Sn6SiO8 [P6_3mc, hexagonal], +0.5% uniaxial strain along [0001]
functional: HSE06@PBE
computed electronic band gap: 2.59 eV

B2 MnNi [Pm-3m]
functional: PBE+SOC
magnetic moment: 2.16 Bohr magnetons per atom

Ag5PS4Cl2 [Amm2, orthorhombic], +1.6% biaxial strain in the (010) plane
functional: DFT (PBE)
maximum first-shell Cl–neighbour separation r_max: 2.708 Å
strain component in the direction normal to (010): -1.376 %

In3GaAlAs5 [R3m, rhombohedral]
functional: MACE-MPA-0+D3(BJ) (machine-learned potential)
remark: without LO-TO splitting
top zone-centre optical mode: 347 cm-1

Bi2RuFeO6 [R3, rhombohedral], +2% biaxial strain in the (0001) plane
functional: PET-OMat-S (machine-learned potential)
E_strained − E_unstrained: 6.833 meV per atom
mean in-plane stress σ∥ (positive = tensile): 4.139 GPa

H4MnO2Cl2 [C2/m, monoclinic]
functional: DFT (PBE)
volume: 14.0 Å³/atom
experiment: volume 13.22 Å³/atom (diffraction)

B2 RuAl, +2% biaxial strain in the (111) plane
functional: DFT (r2SCAN)
remark: without LO-TO splitting
top zone-centre optical mode: 336 cm-1

MnFeCo [P3m1, trigonal]
functional: MEAM (force field)
bulk modulus B: 175 GPa